{"compound": "Sc2LaS4I", "space_group": "P4/mmm", "method": "PBEsol", "remark": "doubtful", "mean electronic relative permittivity": 6.349, "long-wavelength refractive index (mean over directions)": 2.520}
{"compound": "HfNiGe", "space_group": "F-43m", "method": "PBEsol", "remark": "doubtful", "mean electronic relative permittivity": 19.66}
{"compound": "zinc-blende gallium phosphide", "space_group": "F-43m", "method": "PBE", "mean electronic relative permittivity": 10.65, "long-wavelength refractive index (mean over directions)": 3.264, "birefringence (extraordinary less ordinary index)": 0.000, "experiment": "electronic permittivity = 9.1 (optical dielectric constant), refractive index = 3.45 (300 K)"}
{"compound": "antifluorite dicalcium germanide", "system": "+4.5% equibiaxial strain in (001), other strain components zero", "method": "PBE", "remark": "doubtful", "mean electronic relative permittivity": 12.65}
{"compound": "vacancy-ordered double perovskite rubidium hexachlorostannate", "space_group": "Fm-3m", "system": "ε_[110] = +1.5%, uniaxial", "method": "PBEsol", "mean electronic relative permittivity": 2.945, "long-wavelength refractive index (mean over directions)": 1.716, "experiment": "unstrained Rb2SnCl6 (Fm-3m): refractive index = 1.665 (powder, at 589 nm, grain immersion in white light)"}
{"compound": "zinc-blende silver iodide", "system": "(001)-plane biaxial strain: +3%", "method": "PBE+D4", "remark": "doubtful", "mean electronic relative permittivity": 5.066, "long-wavelength refractive index (mean over directions)": 2.251, "experiment": "unstrained AgI (sphalerite, F-43m): refractive index = 2.22 (at 589 nm); unstrained AgI (zinc blende, F-43m): electronic permittivity = 4.72"}
{"compound": "Ag2Li3F5", "space_group": "Immm", "method": "PBEsol", "remark": "doubtful", "mean electronic relative permittivity": 3.499}
{"compound": "cesium magnesium fluoride (CsMgF3)", "space_group": "Pm-3m", "method": "PBEsol+D3(BJ)", "mean electronic relative permittivity": 2.502, "long-wavelength refractive index (mean over directions)": 1.582, "birefringence (extraordinary less ordinary index)": 0.000}
{"compound": "zinc telluride (ZnTe)", "space_group": "F-43m", "system": "+3.6% equibiaxial strain in (001), other strain components zero", "method": "PBE", "remark": "doubtful", "mean electronic relative permittivity": 9.829, "experiment": "unstrained ZnTe (sphalerite, F-43m): electronic permittivity = 7.28"}
{"compound": "cubic diamond (carbon)", "method": "PBE", "mean electronic relative permittivity": 5.822, "long-wavelength refractive index (mean over directions)": 2.413, "birefringence (extraordinary less ordinary index)": 0.000, "experiment": "electronic permittivity = 5.66 (diamond), refractive index = 2.417 (diamond, white light); C (graphite, P63/mmc): size of the birefringence = 0.5 (single crystal)"}
{"compound": "CuK5Sb2", "space_group": "R-3m", "method": "PBEsol", "remark": "doubtful", "mean electronic relative permittivity": 6.748, "long-wavelength refractive index (mean over directions)": 2.598}
{"compound": "Cu4OS", "space_group": "P-43m", "system": "ε_[111] = -2%, uniaxial", "method": "PBEsol", "remark": "doubtful", "mean electronic relative permittivity": 9.962, "long-wavelength refractive index (mean over directions)": 3.156}
{"compound": "zinc-blende aluminum antimonide", "method": "PBE", "remark": "doubtful", "mean electronic relative permittivity": 11.97, "long-wavelength refractive index (mean over directions)": 3.460, "experiment": "electronic permittivity = 9.88 (zincblende, 300 K), refractive index = 3.2 (cubic, at 5000 nm)"}
{"compound": "zinc-blende ZnS", "space_group": "F-43m", "method": "RPBE", "mean electronic relative permittivity": 5.763, "long-wavelength refractive index (mean over directions)": 2.401, "birefringence (extraordinary less ordinary index)": 0.000, "experiment": "electronic permittivity = 5.07 (zincblende), refractive index = 2.3 (β, 300 K); ZnS (wurtzite, P63mc): size of the birefringence = 0.02"}
{"compound": "TiSnCa2O6", "space_group": "Amm2", "method": "PBE", "mean electronic relative permittivity": 4.552}
{"compound": "GaBP2", "space_group": "R3m", "method": "PBE", "remark": "doubtful", "mean electronic relative permittivity": 10.52, "long-wavelength refractive index (mean over directions)": 3.244}
{"compound": "SnGeO4", "space_group": "Cmmm", "method": "PBEsol", "remark": "doubtful", "mean electronic relative permittivity": 4.647, "long-wavelength refractive index (mean over directions)": 2.156}
{"compound": "cubic strontium titanate", "space_group": "Pm-3m", "system": "(001)-plane biaxial strain: -0.8%", "method": "LDA", "mean electronic relative permittivity": 6.373, "experiment": "unstrained SrTiO3 (perovskite, Pm-3m): electronic permittivity = 5.2"}
{"compound": "InScN2", "space_group": "Cmmm", "method": "PBEsol", "remark": "doubtful", "mean electronic relative permittivity": 9.565, "long-wavelength refractive index (mean over directions)": 3.093}
{"compound": "AlN", "space_group": "F-43m", "method": "PBEsol", "mean electronic relative permittivity": 4.638, "experiment": "electronic permittivity = 4.2 (zinc blende)"}
{"compound": "CdMgSeTe", "space_group": "P3m1", "method": "PBEsol+D3(BJ)", "remark": "doubtful", "mean electronic relative permittivity": 6.731, "long-wavelength refractive index (mean over directions)": 2.595}
{"compound": "BiCaNa3Se4", "space_group": "P-43m", "method": "PBEsol", "mean electronic relative permittivity": 5.593, "long-wavelength refractive index (mean over directions)": 2.365, "birefringence (extraordinary less ordinary index)": 0.000}
{"compound": "CaTiO3", "space_group": "P4mm", "system": "on the lattice of PbTiO3", "method": "PBE", "mean electronic relative permittivity": 5.325, "long-wavelength refractive index (mean over directions)": 2.308, "birefringence (extraordinary less ordinary index)": -0.124, "experiment": "unstrained CaTiO3 (Pnma): electronic permittivity = 6 (from n squared); unstrained CaTiO3 (perovskite, Pnma): refractive index = 2.34 (natural mineral); unstrained CaTiO3 (perovskite, orthorhombic, Pnma): size of the birefringence = 0.002 (single crystal, at 589 nm)"}
{"compound": "Al5P3As2", "space_group": "I-4m2", "method": "PBEsol", "remark": "doubtful: the differences between the cells may be largely numerical noise or rounding", "mean electronic relative permittivity": 8.771}
{"compound": "Sc2InAlN4", "space_group": "Cm", "system": "at 10 GPa", "method": "r2SCAN+D3(BJ)", "mean electronic relative permittivity": 7.612}
{"compound": "4H-SiC", "space_group": "P63mc", "method": "PBE", "mean electronic relative permittivity": 7.084, "experiment": "electronic permittivity = 6.56 (4-layer polytype, in the basal plane, long-wavelength limit of Cauchy fit to measured indices)"}
{"compound": "InGa2ScN4", "space_group": "P3m1", "method": "BLYP", "remark": "doubtful", "mean electronic relative permittivity": 6.504}
{"compound": "KCsF2", "space_group": "P4/mmm", "method": "PBEsol", "mean electronic relative permittivity": 2.228, "long-wavelength refractive index (mean over directions)": 1.493, "birefringence (extraordinary less ordinary index)": -0.003, "lowest optical phonon at the zone centre (negative if imaginary) [cm⁻¹]": 11.41}
{"compound": "Ga4AsP3", "space_group": "P-43m", "method": "PBE", "remark": "doubtful", "mean electronic relative permittivity": 11.49, "long-wavelength refractive index (mean over directions)": 3.390}
{"compound": "BAlAs2", "space_group": "P-4m2", "method": "PBE", "remark": "doubtful", "mean electronic relative permittivity": 11.50}
{"compound": "Cu3TeS3Cl", "space_group": "R3m", "method": "PBE", "remark": "doubtful", "mean electronic relative permittivity": 10.13, "long-wavelength refractive index (mean over directions)": 3.182}
{"compound": "PZT 50/50 (Pb2ZrTiO6)", "space_group": "I4mm", "method": "PBEsol", "mean electronic relative permittivity": 6.872, "long-wavelength refractive index (mean over directions)": 2.622, "birefringence (extraordinary less ordinary index)": -0.061, "experiment": "PbZr0.5Ti0.5O3 (alloy, P4mm): refractive index = 2.54 (film, ellipsometry at 633 nm); PbZr0.5Ti0.5O3 (perovskite, P4mm): electronic permittivity = 5.64 (film, spectroscopic ellipsometry)"}